YTaO4 (space group No. 14)
functional: DFT-PBEsol
lattice constant a: 5.828 Å
lattice constant b: 4.949 Å
lattice constant c: 5.757 Å
density: 7.122 g/cm³
mean distance to the nearest neighbour: 2.010 Å
β of the conventional cell: 110.3 °
measured: YTaO4 (phase not stated): density 7.5 g/cm³ (Nb-activated phosphor)

MnSe (space group No. 166)
functional: DFT-PBEsol
largest spin moment on one atom: 3.974 μB

FeSi-type RuSi
functional: DFT-PBE
lattice constant a: 4.736 Å
density: 8.077 g/cm³
mean distance to the nearest neighbour: 2.393 Å
shortest distance between two atoms: 2.393 Å
measured: a = 4.701 Å (powder), density 8.25 g/cm³ (FeSi type)

Cd2Zn3S4Te (space group R3m), (11-20) surface, 6.1 Å film
functional: DFT-PBE
electron affinity: 3.85 eV

ordered SnSe0.5Te0.5 (space group No. 12)
functional: rev-vdW-DF2
calculated band gap: 0.15 eV

Ti4CN3 (space group No. 166), point defect O_N (site 2 of 2), 8.33% O
functional: DFT-r2SCAN
density of states within about 0.4 eV of the Fermi level: 0.362 states/eV per atom

zinc-blende SiGe (space group F-43m)
functional: DFT-PBEsol
highest zone-centre vibration of the computed cell: 406.0 cm⁻¹

Ta2NbC3 (space group No. 71), (010) facet, 9.0 Å film
functional: DFT-r2SCAN
work function: 3.46 eV